Simulation summary

HfRhPd$_4$ (space group Cmmm) was studied in DFT-r2SCAN, where its cell volume per atom equals 15 Å³/atom.
TaCrB4 (space group P6/mmm) was studied in DFT-r2SCAN, where its enthalpy of formation equals -0.6 eV/atom.
Within DFT-r2SCAN, SrNi2As2 (space group I4/mmm) is found to have a shear modulus of 33 GPa and a modulus of elasticity in tension of 85 GPa.
NaBeAs (space group P6$_3$/mmc) was studied in r2SCAN+rVV10, where its net magnetization equals 0.0 μB/atom.
Within r2SCAN+D4, C$_6$H$_2$F$_4$ (space group P2$_1$/c) is found to have an enthalpy of formation of -0.7 eV/atom.
Zr$_4$CN (space group C2/m) was studied in DFT-r2SCAN, where its enthalpy of formation equals -1.0 eV/atom.
Within DFT-r2SCAN, the (023) surface of YSc2O4 (space group Cmcm) is found to have a WF of 3.5 eV.
Experiment gives NbPtGe (Pnma) a band gap of 0 eV (metallic, no gap). Within DFT-r2SCAN, NbPtGe (space group Pnma) is found to have a calculated E$_g$ of 0.0 eV.
Within isotropic Eliashberg theory in r2SCAN, Sc$_6$N$_5$ (space group C2/m) is found to have a T$_c$ obtained from the isotropic Eliashberg equations with the r²SCAN functional of 0.0 K.
Within DFT-r2SCAN, W$_3$Al$_8$ (space group C2/m) (no spin) is found to have a cell volume per atom of 15 Å³/atom.
Within r2SCAN+U, TlBa$_2$FeO$_5$ (space group Ima2) is found to have a calculated density of 6.81 g/cc and a formation energy ΔE$_{cp}$ relative to the most competing phases of -4 meV atom⁻¹.
CdAl$_4$O$_7$ (space group C2/c) was studied in DD-RSH-CAM with spin-orbit coupling, where its calculated E$_g$ equals 7.2 eV.
Within DFT-r2SCAN, Ca$_3$Ta$_2$O$_8$ (space group I4$_1$/a) is found to have a low-frequency dielectric constant of 18.
Gd$_2$O$_2$Se (space group P$\bar{3}$m1) was studied in r2SCAN with the gap of HSE06, with independent particles, where its film k at 365 nm equals 0.00 and its thin-film refractive index (n) at λ = 365 nm equals 2.53.
Mg$_2$SnSiP$_4$ (space group I$\bar{4}$) was studied in Boltzmann equation in r2SCAN, where its coherence fraction κ$_C$/(κ$_P$ + κ$_C$) at room temperature from r2SCAN BTE calculations equals 0.52 %, its ratio of maximum to minimum directional lattice thermal conductivity at room temperature from the Boltzmann transport equation with the r2SCAN functional equals 1.02, its smallest principal value of the lattice thermal conductivity tensor at room temperature from the Boltzmann transport equation with r²SCAN equals 16.68 W/mK, its r2SCAN Boltzmann-equation mean phonon linewidth relative to frequency at room temperature equals 0.60 % and its mean phonon thermal conductivity at room temperature calculated with the r2SCAN functional equals 16.9 W/mK.
BaTm2NiO5 (space group Pnma) was studied in r2SCAN with the gap of HSE06, with independent particles, where its film k at 193 nm equals 0.24 and its thin-film refractive index (n) at λ = 193 nm equals 2.39.